Computed values

Task: estimate the GFN1-xTB (tight binding) result for zinc-blende GeSi (+1.2% biaxial strain in the (110) plane) (remark: without LO-TO splitting).
Answer: highest zone-center phonon frequency 327 cm⁻¹
Experiment gives Si0.5Ge0.5 (diamond-type random alloy, Fd-3m) a highest zone-centre phonon of 490 cm⁻¹ (film, 300 K, Raman scattering).

Task: estimate the r2SCAN result for half-Heusler LuNiSb in #216 (remark: without LO-TO splitting).
Answer: highest zone-center phonon frequency 189 cm⁻¹

Q: What does RPBE+D3 give for S in P3121 (remark: doubtful: it relaxed to a cell whose proportions differ from the given one's by over 8%; without LO-TO splitting)?
A: The highest zone-center phonon frequency is 476 cm⁻¹.
When S (orthorhombic (rhombic), Fddd) is measured, the highest zone-centre phonon is 473 cm⁻¹ (polycrystal, 300 K, Raman-active Ag internal mode, Raman scattering).

Q: What does rVV10 give for monoclinic PtSe$_4$Zr in #10 (+3.38% shear strain between [001] and [010]) (remark: without LO-TO splitting)?
A: The highest zone-center phonon frequency is 223 cm⁻¹.

Q: What does PBEsol give for TiAs in Fm-3m (on the lattice of ZrAs) (remark: without LO-TO splitting)?
A: The highest zone-center phonon frequency is 189 cm⁻¹.

Task: estimate the PBE result for hexagonal La$_2$SSe$_2$ in #187 (remark: without LO-TO splitting).
Answer: highest zone-center phonon frequency 303 cm⁻¹

Task: estimate the PBEsol result for tetragonal Co$_3$Cu in #123 (remark: without LO-TO splitting).
Answer: highest zone-center phonon frequency 269 cm⁻¹

Task: estimate the WC result for tetragonal Nb$_2$S$_5$ in #139 (remark: without LO-TO splitting).
Answer: highest zone-center phonon frequency 512 cm⁻¹

Q: What does PET-OMAD-S (machine-learned potential) give for monoclinic Al$_2$As$_2$LaNa in #6 (remark: without LO-TO splitting)?
A: The highest zone-center phonon frequency is 297 cm⁻¹.

Q: What does PBEsol give for orthorhombic GeO$_4$Sn in #65 (remark: without LO-TO splitting)?
A: The highest zone-center phonon frequency is 774 cm⁻¹.

Q: What does PET-MAD-S 1.6 (machine-learned potential) give for NbVTi2Si4 in Pmmm (remark: without LO-TO splitting)?
A: The highest zone-center phonon frequency is 422 cm⁻¹.

Task: estimate the PET-OMat-S (machine-learned potential) result for rock-salt TiN in Fm-3m (-0.75% biaxial strain in the (110) plane) (remark: without LO-TO splitting).
Answer: highest zone-center phonon frequency 509 cm⁻¹